Mn3Zn2Al [P4/mmm] was studied in r2SCAN meta-GGA, where its calculated band gap equals 0.0 eV.

rutile TiO2 [P42/mnm] was studied in GW (G0W0@LDA), where its calculated band gap equals 3.1 eV. In experiments on it, the band gap is 3.05 eV (rutile).

Zn5HgSe6 [P3m1] was studied in HSE06 hybrid DFT, where its calculated band gap equals 1.5 eV.

Sr3GeS [P3m1] (+1% biaxial strain in the (0001) plane) was studied in AM05, where its calculated band gap equals 0.3 eV.

Mo2Se3Te [P-3m1] was studied in HSE06@PBE, where its calculated band gap equals 0.9 eV. In experiments on Mo2Se3Te (alloy, P63/mmc), the optical gap is 1.42 eV (1 layer, photoluminescence peak).

Within HSE06@PBE, a 2D slab of GeSe is found to have a calculated band gap of 1.3 eV.

CdHg4SeTe4 [R-3m] was studied in DFT-LDA, where its calculated band gap equals 0.0 eV.

SnSi3C4 [P3m1] (+2.25% biaxial strain in the (0001) plane) was studied in GW (G0W0@PBEsol), where its calculated band gap equals 2.0 eV.

Within DFT (PBEsol), orthorhombic PdSn is found to have a calculated band gap of 0.0 eV. In the lab, it shows a band gap of 0 eV (B31, a metal, no gap).

Within r2SCAN+rVV10, Ga3PAsSb [Imm2] (on the lattice of Al3PAsSb) is found to have a calculated band gap of 0.6 eV.

lacunar spinel Mo4AlS8 [F-43m] was studied in WC, where its calculated band gap equals 0.0 eV.

Within HSE06 hybrid DFT, marcasite-type RuAs2 [Pnnm] is found to have a calculated band gap of 1.1 eV. Experiment gives it a band gap of 0.8 eV.

Within PW91, In2GeSiO7 [Cm] (+2% biaxial strain in the (010) plane, other dimensions held) is found to have a calculated band gap of 2.1 eV.

Within revPBE, ZnCdNi4O8 [F-43m] is found to have a calculated band gap of 0.0 eV.

Within PW91, Pt4AgLiIn2 [P4/mmm] (on the lattice of Pt4AgCuIn2) is found to have a calculated band gap of 0.0 eV.

Within PBE0@PBE, BaSrSb4O12 [P2/m] is found to have a calculated band gap of 5.5 eV.